Compound, Symmetry, Case, Method, Remark, Result, experimental value
CaHg2F6, "P-31m, No. 162", -, DFT (r2SCAN), -, modulus of elasticity in shear 15 GPa; tensile modulus 41 GPa, -
Hf2Nb2Mn6GaAl, "R3m, No. 160", -, DFT (r2SCAN), -, crystallographic density Dx 8.65 g/cc; ΔE vs. competing phases 19 meV/atom; atomization energy per atom 4.52 eV/atom; density of states at the Fermi energy 0.61 per eV per atom, -
CuCo2O3, "R3m, No. 160", -, r2SCAN+U, -, crystallographic density Dx 6.02 g/cc; ΔE vs. competing phases 68 meV/atom, -
Ba5GeN2, "Pbam, No. 55", -, DFT (r2SCAN), -, crystallographic density Dx 4.95 g/cc; ΔE vs. competing phases 74 meV/atom; atomization energy per atom 3.52 eV/atom; density of states at the Fermi energy 0.03 per eV per atom, -
CrFeGe, Pnma, -, DFT (r2SCAN), -, largest local moment 3.02 μ_B; magnetic polarization J 0.00 T; magnitude of the spin polarisation of the Fermi-level density of states 0.00 %; energy gain of the FM state over the most stable alternative spin configuration -20 meV per magnetic atom, -
YSc2O4, "Pmc21, No. 26", ISPIN = 1, DFT (r2SCAN), -, enthalpy of formation -3.61 eV/atom, -
Ta4Si3, "Pbcm, No. 57", -, DFT (r2SCAN), -, atomic volume 15.9 Å^3/atom, -
K3OsNb2O9, "Cmcm, No. 63", -, DFT (r2SCAN), -, enthalpy of formation -2.34 eV/atom, -
V3Mn3C4, "C2/m, No. 12", (2 0 1) slab, DFT (r2SCAN), -, surface formation energy 1.78 J/m^2, -
vanadia (V2O5), "C2/m, No. 12", -, r2SCAN+rVV10, -, crystallographic density Dx 3.46 g/cc; atomization energy per atom 5.90 eV/atom, "V2O5 (Pmmn): cohesive energy = 5.6292 eV per atom (0 K); V2O5 (rhombic, Pmmn): density = 3.357 g/cm³ (291 K)"
HgAs2O6, "P-31m, No. 162", -, r2SCAN+rVV10, -, enthalpy of formation -1.21 eV/atom, -
AgCuI2, "I-42d, No. 122", (1 0 2) slab, r2SCAN+rVV10, -, surface formation energy 0.20 J/m^2, -
AuMoN, P-3, -, DFT (r2SCAN), -, net magnetic moment μ 0.00 μB per atom, -
Ni2PdCu2, "I4/mmm, No. 139", -, DFT (r2SCAN), the magnetic order is undecided, largest local moment 0.73 μ_B; magnetic polarization J 0.00 T; magnitude of the spin polarisation of the Fermi-level density of states 0.00 %; energy gain of the FM state over the most stable alternative spin configuration -2 meV per magnetic atom, -
MgVSiO4, "Imma, No. 74", -, DFT (r2SCAN), -, crystallographic density Dx 4.11 g/cc; ΔE vs. competing phases 30 meV/atom; atomization energy per atom 6.02 eV/atom, -
orthorhombic dimanganese boride, -, -, DFT (r2SCAN), -, crystallographic density Dx 7.29 g/cc; ΔE vs. competing phases 37 meV/atom; atomization energy per atom 4.49 eV/atom; density of states at the Fermi energy 0.22 per eV per atom, "density = 7.19 g/cm³ (orthorhombic, FeCrB type, single crystal, X-ray diffraction)"
Ag3GaSiO5, Cc, -, DFT (r2SCAN), -, net magnetic moment μ 0.00 μB per atom, -
Ni2Se3, R-3, -, r2SCAN+rVV10, -, enthalpy of formation -0.34 eV/atom, -
Pd2AuGaO5, "P21/m, No. 11", -, DFT (r2SCAN), -, computed band gap 0.00 eV, -
monoclinic Y2O3, C2/m, -, "the learned potential PET-MAD, at its own relaxed structure and not DFT's", -, MLIP-relaxed volume 13.77 Å^3/atom; MLIP formation energy (MLIP-relaxed structures) -3.857 eV/atom; energy relative to competing phases from a machine-learning potential at its own optimized geometries 37 meV/atom, "Y2O3 (C): formation enthalpy = -1905.3 kJ/mol (298 K); Y2O3 (Ia-3): volume = 15.07 Å³/atom (298 K, diffraction)"
Ca3LaAs3, R3c, -, DFT (r2SCAN), -, modulus of elasticity in shear 30 GPa; tensile modulus 76 GPa, -
Ti2O3(SO4), Cccm, -, r2SCAN+rVV10, -, enthalpy of formation -2.55 eV/atom, -
Fe4SiAs3, "P63/mmc, No. 194", -, DFT (r2SCAN), -, net magnetic moment μ 0.01 μB per atom, -
Sc3Co3GaGe2, P-62m, -, DFT (r2SCAN), -, modulus of elasticity in shear 72 GPa; tensile modulus 178 GPa, -